Computed values

## ordered Al₀.₅Ga₀.₅TaO₄ (space group #8)
PBEsol results
remark: doubtful
hole conductivity effective mass (directional harmonic mean): 2.924 mₑ

## HfTiSi (space group #139)
PET-OMat-S (machine-learned potential) results
bulk modulus K: 134 GPa

## ordered ScGa₀.₅Al₁.₅P₃ (space group #157)
PBEsol results
calculated E_gap: 1.60 eV

## Ca₃SnF₂ (space group #63)
HSE06 results
formation energy from the elements: -2.37 eV/atom

## Zr₃MoS₄Se₂Te₂ (space group #1)
rVV10 results
remark: doubtful: it relaxed to a cell whose proportions differ from the given one's by over 8%
volume per atom: 24.5 Å^3/atom

## Li2CdSiSe2STe (space group Cm), +1.6% biaxial strain in the (001) plane
TASK results
calculated E_gap: 2.69 eV

## YScGa (space group #129)
MACE-MPA-0 (machine-learned potential) results
polycrystalline shear modulus in the Voigt-Reuss-Hill approximation: 30.43 GPa
modulus of elasticity (Hill average): 77.42 GPa
single-crystal elastic constant C11: 83.38 GPa
single-crystal elastic constant C12: 45.33 GPa
single-crystal elastic constant C13: 42.49 GPa
single-crystal elastic constant C33: 82.15 GPa

## CaAu₃Si (space group #107)
LDA results
calculated E_gap: 0.00 eV

## ScNbAs (space group #129)
PBEsol results
ρ0 × λ (∥ c): 30.76 10⁻¹⁶ Ω m²

## magnesium telluride (MgTe) (space group #216)
r²SCAN results
volume per atom: 33.7 Å^3/atom
measured: MgTe (P63mc): volume = 32.42 Å³/atom (diffraction)

## ordered Zr₀.₅Ti₀.₅As (space group #187)
r²SCAN results
DOS near EF (about ±0.2 eV): 0.400 states/eV per atom

## MgZn2Ga3 (space group Cmmm)
PET-OMat-S (machine-learned potential) results
volume per atom: 17.6 Å^3/atom